Calculated properties

Compound & Symmetry & Case & experiment & Functional & Remark & Result \\
\hline
gamma-GaSe & R3m & +1.6% uniaxial strain along [11-20], other dimensions held & - & HSE06+D3 & - & min. optical phonon freq. at Γ (imag. as negative) 58.27 cm^-1 \\
hafnium tungstate & P-3m1, #164 & - & - & SevenNet-l3i5+D3(BJ) (machine-learned potential) & - & cell volume per atom 16.6 Å³/atom \\
SrCaSi & F-43m, #216 & - & - & DFT-LDA & without LO-TO splitting & ω_max(Γ) 206 cm^-1 \\
In5GaP6 & C222 & - & - & r²SCAN & - & direction-averaged hole mass mh (harmonic mean) 0.180 m0 \\
V2MoS5Te & P3m1, #156 & - & - & r2SCAN+rVV10 & - & average DOS within approximately ±0.2 eV of the Fermi level 0.252 states/eV per atom; spin polarization near EF -65.92 %; maximum spin magnetic moment on a single atom 0.934 μ_B \\
TlGaCl6 & R-3 & - & - & GGA-PBEsol & - & cell volume per atom 23.4 Å³/atom \\
SrAg2GaGe & Imm2, #44 & - & - & HISS & - & calculated Eg 0.00 eV \\
CaPdZnGe & R3m, #160 & - & - & GGA-PBEsol & - & Debye temperature ΘD from the average sound velocity 260.7 K \\
Pd2Si3 & P63/mmc, #194 & - & - & PET-OMat-S (machine-learned potential) & - & formation energy from the elements -0.31 eV per atom \\
MoGaO4 & Cmmm, #65 & - & - & DFT-LDA & - & average DOS within approximately ±0.2 eV of the Fermi level 0.236 states/eV per atom \\
Al3N2As & P3m1, #156 & - & - & GGA-PBEsol & without LO-TO splitting & ω_max(Γ) 684 cm^-1 \\
D022 tantalum trialuminide & - & - & volume 15.75 Å³/atom (293 K, diffraction) & GGA-PBEsol & - & cell volume per atom 15.6 Å³/atom \\
Mg5Se4Te & R3m & - & - & r2SCAN-L & - & cell volume per atom 27.3 Å³/atom \\
Sn2SiGeSe6 & P21 & - & - & r2SCAN+rVV10 & - & electron effective mass 0.77 m0 \\
Ba2GaVO6 & Fm-3m, #225 & on the lattice of Ba2GaTaO6 & - & evGW@r2SCAN & - & calculated smallest valence-to-conduction band gap at the same k-point 3.501 eV \\
LiY2AuO2Te2 & P-4m2 & - & - & GGA-PBEsol & - & compression modulus 75 GPa \\
V6AlSn & Pm-3, #200 & - & - & PBEsol+SOC & - & average DOS within approximately ±0.2 eV of the Fermi level 1.788 states/eV per atom \\
MgMoSe4 & C2/c, #15 & -3% biaxial strain in the (010) plane & - & r2SCAN+rVV10 & - & average DOS within approximately ±0.4 eV of the Fermi level 0.393 states/eV per atom; elastic strain energy 12.13 meV per atom; mean biaxial stress (tension positive) -2.680 GPa \\
SrMgAl4 & P6/mmm, #191 & - & - & GGA-PBEsol & - & c-axis resistivity scaling figure of merit (ρ0λ) 16.78 10⁻¹⁶ Ω m² \\
CdHfF6 & Fm-3m & on the lattice of ZnHfF6 & - & r²SCAN & - & calculated smallest valence-to-conduction band gap at the same k-point 7.400 eV \\
tetragonal silver cadmium iodide & I-42m, #121 & +2.4% biaxial strain in the (100) plane, other dimensions held & - & HISS & - & min. optical phonon freq. at Γ (imag. as negative) 28.48 cm^-1 \\
AgIn2GaF6 & P-3m1, #164 & - & - & GGA-PBEsol & without LO-TO splitting & ω_max(Γ) 483 cm^-1 \\
YV2Ge2 & I4/mmm, #139 & - & - & HSE12s & without LO-TO splitting & ω_max(Γ) 312 cm^-1 \\
Ti2AgAl3 & Cmmm, #65 & - & - & HISS & - & cell volume per atom 15.9 Å³/atom \\
AuAgBi4 & P4/mmm, #123 & - & - & r²SCAN & without LO-TO splitting & ω_max(Γ) 98 cm^-1 \\
Y6BiO12 & R-3, #148 & -1.6% uniaxial strain along [0001] & - & HSE & - & cell volume per atom 13.7 Å³/atom \\
wolframite-type scandium niobate & P2/c, #13 & +3% biaxial strain in the (001) plane & - & HSE06+BSE & - & binding energy of the lowest Q = 0 exciton 0.639 eV; excitation energy of the lowest-lying bright excitonic state 4.560 eV; n at 589 nm including e–h interaction 2.342 \\
calcium pyrovanadate & P-1, #2 & +1.5% uniaxial strain along [010] & - & GGA-PBEsol & - & static k value 14.6 \\
Sn3SiGe4 & Amm2 & +1% biaxial strain in the (100) plane, other dimensions held & - & r2SCAN-L & - & average DOS within approximately ±0.2 eV of the Fermi level 0.063 states/eV per atom \\
Sn3SeS5 & R3, #146 & -1.5% uniaxial strain along [11-20] & - & rVV10 & - & min. optical phonon freq. at Γ (imag. as negative) 63.94 cm^-1 \\
Ba2Ca2IBr7 & Cm & - & - & rev-vdW-DF2 & - & direction-averaged hole mass mh (harmonic mean) 1.054 m0 \\
ordered GeS1.5Se0.5 & Cm, #8 & - & - & HSE06+D3(BJ) & - & formation energy from the elements -0.41 eV per atom \\